First-principles data

| Crystal | Space group | System | Theory | Remark | Result | observed |
|---|---|---|---|---|---|---|
| In2Al2PAs3 | Cm | lattice fixed to that of Ga2Al2PAs3 | r²SCAN | - | total (electronic + ionic) dielectric constant 10.7 | - |
| AuCd2InS4 | I-42m | - | SevenNet-0 (machine-learned potential) | - | mean atomic volume 25.9 A^3/atom | - |
| LiGaSe2 | P3m1 | - | MS2 | - | CBM effective mass 0.13 mₑ | - |
| NbIrAgPt | Pmmm | lattice fixed to that of NbIrRhPt | GGA-PBEsol | - | λe-ph 0.710; electron mean free path λ (300 K) 2.952 nm | - |
| NaAlSe2 | C2/c | +1.6% biaxial strain in the (001) plane | r2SCAN-L | - | mean atomic volume 25.1 A^3/atom | - |
| D022 MoNi3 | I4/mmm | - | GGA-PBEsol | - | enthalpy of formation -0.10 eV/atom | - |
| TaNbPd10 | C2/m | - | r²SCAN | - | density of states N(E) averaged over approximately EF ± 0.4 eV 0.513 states/eV per atom | - |
| TaNbCu3Al3 | P4mm | - | r2SCAN+D3(BJ)-ATM | - | enthalpy of formation -0.06 eV/atom | - |
| Ga2Al2As3Sb | C2 | - | PET-OMAD-S+D3(BJ) (machine-learned potential) | - | lowest zone-center optical phonon frequency (negative if imaginary) 69.04 cm-1 | - |
| LiTaN2 | I-42d | - | GGA-PBEsol | doubtful | harmonic average of the effective mass of holes over crystal directions 1.567 mₑ | - |
| Sn4S5 | I4/m | -1.2% biaxial strain in the (110) plane | r²SCAN | - | density of states N(E) averaged over approximately EF ± 0.2 eV 0.378 states/eV per atom; elastic strain energy 2.234 meV per atom; mean in-plane normal stress in the tension-positive convention -1.234 GPa | - |
| CsNdO2 | R-3m | external pressure of 8 GPa | vdW-DF2 | doubtful: the cell isn't fully relaxed | mean atomic volume 19.4 A^3/atom | CsNdO2 (P63/mmc) at ambient pressure: volume 20.03 Å³/atom (diffraction) |
| MgSe | R3m | +1.6% uniaxial strain along [1-100], other dimensions held | r²SCAN | - | calculated lowest direct bandgap 3.244 eV | unstrained MgSe (zinc blende, F-43m): band gap 4.05 eV (300 K) |
| BaY | P6_3/mmc | - | HISS+SOC | - | density of states N(E) averaged over approximately EF ± 0.2 eV 1.547 states/eV per atom | - |
| KAgPCl6 | C2 | - | r2SCAN+SOC | - | enthalpy of formation -0.94 eV/atom | - |
| RbNa2H3 | Immm | +1.5% uniaxial strain along [001] | HSE | - | calculated lowest direct bandgap 4.135 eV; elastic strain energy 0.387 meV per atom; σ_uniaxial (tensile > 0) 0.442 GPa | - |
| RbCs4AuP2 | R-3m | - | PET-MAD-S 1.6+D3(BJ) (machine-learned potential) | - | elastic modulus C44 2.88 GPa; Poisson's ratio (Voigt–Reuss–Hill average) 0.358; longitudinal sound speed in the polycrystalline material 2.175 km s⁻¹; transverse sound velocity vt of the polycrystalline aggregate 1.021 km s⁻¹; elastic-constant Debye temperature TD 103.5 K | - |
| As3S3O2 | I4/mmm | - | rVV10 | - | mean atomic volume 17.0 A^3/atom | - |
| Li2Ga2SeS3 | C2 | - | r²SCAN | - | mean atomic volume 20.8 A^3/atom | - |
| TaNbCrRu | P4mm | - | r²SCAN | without LO-TO splitting | highest optical phonon frequency at Γ 296 cm-1 | - |
| Rb2PoCl6 | I4/m | - | GGA-PBEsol | - | elastic modulus C33 14.77 GPa; elastic modulus C44 2.77 GPa; Poisson's ratio (Voigt–Reuss–Hill average) 0.335; longitudinal sound speed in the polycrystalline material 2.022 km s⁻¹; transverse sound velocity vt of the polycrystalline aggregate 1.008 km s⁻¹; elastic-constant Debye temperature TD 107.2 K | - |
| MnNi7 | Fm-3m | -2.25% biaxial strain in the (001) plane | r²SCAN | without LO-TO splitting | highest optical phonon frequency at Γ 335 cm-1 | - |
| NiAs-type BaO | - | [1-100] axis strained uniaxially by -1.2% | SG4 | - | total (electronic + ionic) dielectric constant 27.4 | unstrained BaO (cubic): static permittivity 34 (at 1 MHz) |
| YPt5Te | P4/mmm | - | GGA-PBEsol | - | compression modulus 174 GPa | - |
| BaLaNO | R3m | biaxially strained by +0.5% in the (10-10) plane | HSE | - | unit-cell parameter c 19.13 angstrom; crystal density 6.397 g/cm3; average nearest-neighbor distance ⟨dNN⟩ 2.576 angstrom; shortest bond length from O to its first coordination sphere 2.646 angstrom; maximum first-shell bond length around oxygen 2.758 angstrom; strain perpendicular to the (10-10) plane -0.526 % | - |
| YMg3Pt4Sb4 | P-43m | - | r²SCAN | - | G_Hill 40.63 GPa; Hill-averaged Young's modulus 107.9 GPa; largest normal-mode wavenumber at the simulation cell's Brillouin-zone center 240.3 cm-1; Poisson's ratio (Voigt–Reuss–Hill average) 0.328; longitudinal sound speed in the polycrystalline material 4.168 km s⁻¹; transverse sound velocity vt of the polycrystalline aggregate 2.107 km s⁻¹ | - |
| SiO2 | P6_322 | [0001] axis strained uniaxially by +2.4% | B1WC | - | mean atomic volume 16.1 A^3/atom | unstrained SiO2 (P3121): volume 12.58 Å³/atom (diffraction) |
| Zr2SiGeO8 | I-4m2 | biaxially strained by +1% in the (110) plane | G0W0+BSE | - | ground-state direct-exciton binding energy 0.807 eV; E_opt (first bright exciton) 6.668 eV; refractive index at 589 nm including excitonic effects 2.035 | - |
| RbNbF3 | Pm-3m | lattice fixed to that of RbVF3 | HSE | doubtful: the cells may be in different spin or electronic states, so their differences needn't come from the stated change | largest normal-mode wavenumber at the simulation cell's Brillouin-zone center 563.9 cm-1 | - |
| Fr2Rb6Te3Se | Fmm2 | - | r²SCAN | - | total (electronic + ionic) dielectric constant 6.0 | - |
| BaMo2O4 | Cmcm | - | PET-OMat-S (machine-learned potential) | doubtful: it relaxed to a cell whose proportions differ from the given one's by over 8% | compression modulus 128 GPa | - |
| Ti3WCN3 | P4/mmm | - | SevenNet-l3i5 (machine-learned potential) | - | elastic modulus C44 78.25 GPa; Poisson's ratio (Voigt–Reuss–Hill average) 0.328; longitudinal sound speed in the polycrystalline material 7.453 km s⁻¹; transverse sound velocity vt of the polycrystalline aggregate 3.770 km s⁻¹; elastic-constant Debye temperature TD 586.6 K | - |